DFT results

When breithauptite (NiSb) (space group P63/mmc, hexagonal) is calculated with r²SCAN+rVV10, the volume is 16.9 Å³ per atom. Measurements on it find a volume of 17.28 Å³/atom (diffraction).
We ran r²SCAN+rVV10 on Li2Tl2SiTe4 (space group Ibam) and found that its volume is 30.6 Å³ per atom.